RPA@r2SCAN run on intermetallic NbVRu (Cm) (remark: doubtful: it includes the strain energy of another functional's geometry) finished: excess enthalpy over a mechanical mixture of I4/mmm V₂Ru and I4/mmm Nb₂Ru = 47.76 meV per atom
r2SCAN run on intermetallic HfZrLiAg (P4mm) finished: c-axis resistivity–mean free path product = 24.08 10⁻¹⁶ Ω m²
WC run on TaNbSi₂As₂ (P4mm) finished: DOS within ~0.2 eV of EF = 0.227 states/eV per atom
AM05 run on MoTiSiGe₃ (C2) finished: ΔEf = -0.4 eV per atom
PBEsol run on ZnTe (P6422), +2.25% shear strain between [0001] and [1-100] finished: E(ε) − E(0) = 1.245 meV per atom, shearing stress = 0.706 GPa
r2SCAN run on Zr₃B₄ (zirconium boride) (Immm) finished: calculated band gap = 0.0 eV
Hartree-Fock run on In2GaAl3As6 (P3m1) finished: calculated Eg^dir = 6.783 eV
rVV10 run on ordered Sn₀.₂₅Ge₀.₇₅S (Pm), under biaxial strain of +2.4% in the (001) plane, other dimensions fixed finished: calculated band gap = 1.3 eV; vs observed: Sn0.25Ge0.75S (Pnma): band gap 1.4 eV (nanostructure, diffuse reflectance)
GW (G₀W₀@HSE06) run on vacancy-ordered double perovskite Rb2SnCl6 (Fm-3m) finished: calculated Eg^dir = 5.663 eV; vs observed: optical gap 4.42 eV (powder, diffuse reflectance)
PBEsol run on Al₂BSb₃ (I-4m2) finished: G_VRH = 34.08 GPa, Young's modulus E in the Hill approximation = 86.89 GPa, C11 = 111.5 GPa, C12 = 30.23 GPa, C13 = 46.33 GPa, C33 = 111.3 GPa
SCAN run on intermetallic ZrNbMoIr (F-43m) finished: ΔEf = -0.6 eV per atom
PBEsol run on intermetallic ZnCu₇ (Fm-3m) (remark: without LO-TO splitting) finished: highest Γ-point phonon frequency = 258 cm^-1
PET-OMAD-S (machine-learned potential) run on Au₂In₂Sb (gold indium antimonide) (P-3m1), -4.5% uniaxial strain parallel to [11-20] finished: E(ε) − E(0) = 2.056 meV per atom, uniaxial stress σ (positive in tension) = -0.595 GPa
EAM (force field) run on Ti3Cu (Immm) (remark: without LO-TO splitting) finished: highest Γ-point phonon frequency = 318 cm^-1
PET-OMat-S (machine-learned potential) run on intermetallic Ta₂V₃Al (R-3m) finished: maximum phonon frequency at Γ (simulation cell) = 455.1 cm^-1
WC run on intermetallic V₃Mo₂Pd (P4/mmm) (remark: doubtful: it includes the strain energy of another functional's geometry) finished: ΔEf = -0.1 eV per atom
LDA run on HfZr₂S₄Se₂ (Cm) finished: ΔEf = -1.6 eV per atom
r2SCAN run on YCuGa5 (P4/mmm) finished: atomic volume = 18 Å^3/atom
HSE06 run on intermetallic Rh₃Co (Pm-3m) finished: atomic volume = 13 Å^3/atom
rMS-RPBEl run on Mg₂CdZnTe₄ (magnesium cadmium zinc telluride) (P-4m2), at 6 GPa finished: atomic volume = 30 Å^3/atom
vdW-DF3-opt2 run on CaAg2GaS4 (I-42m) finished: atomic volume = 21 Å^3/atom
DD-RSH-CAM run on Sr2SnO4 (Cmce), -1% biaxial strain in the (100) plane finished: calculated Eg^dir = 6.580 eV; vs observed: unstrained Sr2SnO4 (Cmce): optical gap 4.6 eV (roughly, at an unstated temperature, by optical absorption)
SevenNet-l3i5 (machine-learned potential) run on intermetallic La₃CoSn (Pm-3m), (111) biaxial strain, ε = +1.6% finished: E(ε) − E(0) = 2.627 meV per atom, mean biaxial stress (tension positive) = 0.838 GPa
PET-OMat-S (machine-learned potential) run on Ag₂HgSiSe₃Te (Cm), (001) biaxial strain, ε = -0.75% finished: atomic volume = 28 Å^3/atom